DFT results

NaIrSeS (Cm, #8) was studied in PET-OMAD-S (machine-learned potential), where its V/N equals 19 Å^3/atom.
Within r²SCAN, Ag3WO3F3 (R3, #146) is found to have a V/N of 14 Å^3/atom.
Within LDA+U, CuCoS2 (P21/m, #11) is found to have a V/N of 15 Å^3/atom.
Within LDA, Y2NS (P63/mmc, #194) is found to have a V/N of 17 Å^3/atom.
PtAu2Cu9 (P-3m1, #164) was studied in BLYP, where its V/N equals 14 Å^3/atom.
AlB5N6 (P3m1) (+1.5% biaxial strain in the (0001) plane) was studied in GFN1-xTB (tight binding), where its V/N equals 7 Å^3/atom.
Within PBEsol, VSn3 (I4/mmm) is found to have a V/N of 22 Å^3/atom.
Within HSE06, Cu2GaBTe3Se (P1, #1) is found to have a V/N of 23 Å^3/atom.
BaAgO2 (P4/mmm) was studied in SevenNet-l3i5 (machine-learned potential), where its V/N equals 18 Å^3/atom.
Sc2S3 (scandium(III) sulfide) (R-3, #148) (at a pressure of 1.5 GPa) was studied in r2SCAN+D3(BJ), where its V/N equals 21 Å^3/atom.
Nb2CuAl3 (R-3m) was studied in PET-OMat-S (machine-learned potential), where its V/N equals 15 Å^3/atom.
Within mBEEF, NbWMo2 (F-43m) is found to have a V/N of 16 Å^3/atom.
Within r2SCAN+D3(BJ), Pt4NbV3 (I4/mmm, #139) is found to have a V/N of 14 Å^3/atom.
LaRu2SiAs (I4mm, #107) (biaxial ε∥ = +0.5%, (001) plane) was studied in PET-MAD-S 1.6 (machine-learned potential), where its V/N equals 18 Å^3/atom.
Within HSE06, Cs2SiP2 (Ibam) is found to have a V/N of 34 Å^3/atom. As measured, it has a volume of 32.66 Å³/atom (diffraction).
MgY2Rh2 (Immm, #71) (at a pressure of 1.5 GPa) was studied in PBEsol, where its V/N equals 20 Å^3/atom.